First-principles data

We ran PBEsol on Mn4CoPd2Ni (I4/mmm, tetragonal) and found that its net magnetization is 2.26 μB per atom.
As measured, undoped TiO2 (anatase, I41/amd) has a band gap of 3.2 eV (bulk). When Mn substituting for Ti in ramsdellite TiO2 (Pnma) (1 in 16) is calculated with HSE06, the calculated widest DOS gap near the Fermi level EF is 3.591 eV, the calculated E_gap (HOMO-LUMO) is 3.591 eV, the total magnetization of the cell is 3 Bohr magnetons and the largest single-site spin moment (m_max) is 2.754 Bohr magnetons.
We ran rev-vdW-DF2 on a Ni2InSn2(100) slab (Pmmn, orthorhombic) (film 8.8 angstroms in thickness) and found that its vacuum work function is 4.56 eV.
We ran WC on Ni substituting for Mo in scheelite-type BaMoO4 (I41/a) (1 in 4) (remark: doubtful: it includes the strain energy of another functional's geometry) and found that its substitution energy is 10.09 eV.
When a SmOF(001) slab (Pnma, orthorhombic) (film 10.2 angstroms in thickness) is calculated with PBEsol, the net magnetization is 1.67 μB per atom.
When the (001) surface of MnCoGe (Pnma) (10.5 Å film) is calculated with r2SCAN, the vacuum work function is 4.52 eV.
When MgCd2S3 (Cmc21, orthorhombic) is calculated with r2SCAN, the formation energy from the elements is -1.11 eV atom⁻¹.
We ran PBEsol+D3(BJ) on Ge3As2P (C2/m, monoclinic) (remark: doubtful) and found that its CBM effective mass is 0.16 m_0.
When substitutional Cd on the Ge site (Cd_{Ge}) in pyrite-type GeN2 (on 1 of 8 sublattice sites) is calculated with LDA (remark: doubtful: it includes the strain energy of another functional's geometry), the substitution energy is 3.64 eV.
When CaAg4P2 (P42/mnm) is calculated with PBEsol, the compression modulus is 96 GPa.
When a Ta2Se3(110) slab (P21/m, monoclinic) (film 5.9 angstroms in thickness) is calculated with HSE06 (remark: doubtful: this k-mesh is coarse for a metal), the electron affinity χ is 4.20 eV.
We ran HSE06 on a neutral As-on-P antisite in Y4AsP2 (P21/m) (28-atom cell) and found that its electronic DOS in a window of about ±0.4 eV centered on the Fermi energy is 0.452 states/eV per atom.
When a delafossite AgAlO2(10-10) slab (R-3m, rhombohedral) (film 6.7 angstroms in thickness) is calculated with LDA (remark: doubtful: it includes the strain energy of another functional's geometry), the specific surface energy is 2.71 J m⁻².
When substitutional Na on the Ni site (Na_{Ni}) in gamma-Ni2SiO4 (on 1 of 16 sublattice sites) is calculated with r2SCAN, the substitution energy is -0.14 eV.
When RuNi5 (Pmmn, orthorhombic) is calculated with r2SCAN+rVV10, the net magnetization is 0.94 μB per atom.
When substitutional As on the Si site (As_{Si}) (site 2 of 2) in Pt4Ni2GeSi2 (Pm, monoclinic) (on 1 of 8 sublattice sites) is calculated with PBEsol, the substitution energy is 1.72 eV.
When a Mg4VO5(001) slab (I4/m, tetragonal) (film 8.5 angstroms in thickness) is calculated with SevenNet-l3i5 (machine-learned potential) (remark: not the ground state), the specific surface energy is 0.82 J m⁻².
When substitutional P on the N site (P_{N}) (site 1 of 6) in YSc3In2N6 (P3m1, trigonal) (on 1 of 24 sublattice sites) is calculated with r2SCAN, the a is 3.304 Å, the length of lattice vector c is 16.06 Å, the average bond length at the dopant site (6 nearest neighbors) is 2.459 Å and the per-atom volume change ΔV/V0 is 2.689 %.
We ran r2SCAN on a neutral Fe-on-Mn antisite (site 2 of 2) in Mn3FeNi12 (Cmmm) (32-atom cell) and found that its average outward relaxation of the first-neighbor shell around the defect is -0.021 Å and its largest atomic shift in the host crystal is 0.021 Å.
We ran r2SCAN on neutral Pd on the Mn site (Pd_{Mn}) in MnPd2Ga (P4/mmm, tetragonal) (32 atoms per supercell) and found that its electronic DOS in a window of about ±0.4 eV centered on the Fermi energy is 0.381 states/eV per atom, its spin polarisation near the Fermi level is -32.03 %, its total magnetization of the cell is 31.62 Bohr magnetons and its largest single-site spin moment (m_max) is 4.264 Bohr magnetons.
Experiment gives MgGeN2 (Pna21) a band gap of 4.28 eV (film, optical transmittance). When substitutional Be on the Ge site (Be_{Ge}) in wurtzite-derived MgGeN2 (on 1 of 8 sublattice sites) is calculated with HSE06, the calculated widest DOS gap near the Fermi level EF is 2.747 eV, the calculated E_gap (HOMO-LUMO) is 0.947 eV, the total magnetization of the cell is 2 Bohr magnetons and the largest single-site spin moment (m_max) is 0.363 Bohr magnetons.
When Cd4Pt4SiGe3 (Pm) is calculated with PET-OMAD-S (machine-learned potential) (remark: doubtful: it relaxed to a cell whose proportions differ from the given one's by over 8%), the compression modulus is 121 GPa.
We ran PBEsol on Ti3WGe4Si4 (P2, monoclinic) and found that its electronic DOS in a window of about ±0.4 eV centered on the Fermi energy is 0.380 states/eV per atom.
When Si3Te4 (C2/m) is calculated with PBEsol, the V/N is 25.2 Å^3/atom.
We ran SOGGA11 on Zn2SnSe2S2 (P2, monoclinic) and found that its CBM effective mass is 0.26 m_0.
We ran r2SCAN on K3Rb5Pd4S4Se4 (P1) and found that its mixing energy relative to Rb2PdSSe and K2PdSSe in the Cm structure is 3.367 meV per atom.
When neutral Se on the Bi site (Se_{Bi}) (6-fold site) in laitakarite (Bi4Se2S) (28 atoms per supercell) is calculated with r2SCAN+D3(BJ), the electronic DOS in a window of about ±0.4 eV centered on the Fermi energy is 0.178 states/eV per atom.
When a Ti2V2GaS8(110) slab (Imm2, orthorhombic) (film 14.5 angstroms in thickness) is calculated with HISS, the net magnetization is 0.38 μB per atom.
We ran PBEsol on the (100) surface of CeCuOS (P4/nmm) (7.7 Å film) and found that its electronic DOS in a window of about ±0.2 eV centered on the Fermi energy is 1.651 states/eV per atom, its spin polarisation near the Fermi level is 96.48 % and its largest single-site spin moment (m_max) is 0.775 Bohr magnetons.
When the (101) surface of Hf3Zn2 (P4/mmm) (12.7 Å film) is calculated with HSE06, the vacuum work function is 4.00 eV.
When a Ti2RhS4(001) slab (C2/m, monoclinic) (film 10.4 angstroms in thickness) is calculated with PET-MAD-S 1.6 (machine-learned potential), the specific surface energy is 1.66 J m⁻².
When a neutral Rh interstitial in ZrRhAs (F-43m) (24-atom cell) is calculated with AM05, the calculated E_gap (HOMO-LUMO) is 0.000 eV.